crystal & space group & case & measured & functional & remark & result \\
\hline
NbSiC2 & P3m1 & - & - & LAK & - & density of states within about 0.4 eV of the Fermi level 0.197 states/eV per atom \\
hcp Os & - & - & volume = 13.99 Å³/atom (diffraction) & PBE & - & volume 14 Å³ per atom \\
VTaO4 & Cmmm, orthorhombic & - & - & r²SCAN & doubtful: it includes the strain energy of another functional's geometry & formation energy -2.9 eV per atom \\
cryolite-type YNa3F6 & P2_1/c, monoclinic & - & - & r²SCAN & - & mean distance from the Y site to its 6 nearest neighbours 2.172 Å \\
Si3CO8 & C2, monoclinic & (001) plane strained biaxially by +1.5% & - & PBE+D3 & - & hole mass (harmonic mean over directions) 2.163 m_e \\
B2NP & P3m1, trigonal & (11-20) plane strained biaxially by +1% & - & PET-MAD-S 1.6 (machine-learned potential) & without LO-TO splitting & highest zone-center phonon frequency 979 cm⁻¹ \\
Al2Zr5C3 & R-3m, rhombohedral & - & - & SevenNet-l3i5 (machine-learned potential) & - & formation energy -0.7 eV per atom \\
Cr2Te3 & P-31c & +3% biaxial strain in the (0001) plane, other dimensions held & - & PBEsol & - & mean distance to the nearest neighbour 2.722 Å; shortest distance from Te to its first shell of neighbours 2.718 Å; longest distance from Te to its first shell of neighbours 2.763 Å \\
BaPbTi2O6 & Imm2 & - & - & RPBE & doubtful: it includes the strain energy of another functional's geometry & formation energy -2.5 eV per atom \\
Al3Ti & I4/mmm, tetragonal & with the lattice vectors of HfAl3 & - & r²SCAN & - & density of states within about 0.2 eV of the Fermi level 0.334 states/eV per atom \\
CuCo2O4 & Imma & - & - & PBE+U & - & formation energy -1.2 eV per atom \\
MoZrS4 & P2/m, monoclinic & - & - & rVV10 & - & density of states within about 0.2 eV of the Fermi level 0.595 states/eV per atom; spin polarisation near the Fermi level 6.83 %; largest spin moment on one atom 0.425 μB \\
PdFeMn & I4mm, tetragonal & - & - & PBE & - & lattice constant a 2.646 Å; lattice constant c 11.21 Å; density 9.187 g/cm³; mean distance to the nearest neighbour 2.576 Å; shortest distance from Pd to its first shell of neighbours 2.646 Å; longest distance from Pd to its first shell of neighbours 2.710 Å \\
Cs3KBrICl2 & P4/mmm, tetragonal & +1.5% [001]/[100] shear strain & - & LDA & - & hole mass (harmonic mean over directions) 0.887 m_e; energy relative to the unstrained cell 0.115 meV/atom; shear stress 0.058 GPa \\
ordered InP0.8As0.2 & Cm, monoclinic & - & - & r²SCAN & - & hole mass (harmonic mean over directions) 0.154 m_e \\
antifluorite SnMg2 & Fm-3m, cubic & at p = 2 GPa & SnMg2 (Fm-3m) at ambient pressure: volume = 25.80 Å³/atom (diffraction) & r²SCAN & - & volume 25 Å³ per atom \\